triclinic C<sub>2</sub>NS<sub>5</sub>Cl (P1, #1) | hybrid DFT (HSE06) | calculated smallest direct gap 1.78 eV
2H-molybdenum diselenide (P6<sub>3</sub>/mmc, #194) | hybrid DFT (HSE06) | calculated smallest direct gap 1.82 eV; vs experiment: smallest direct gap = 1.47 eV (single crystal, optical absorption)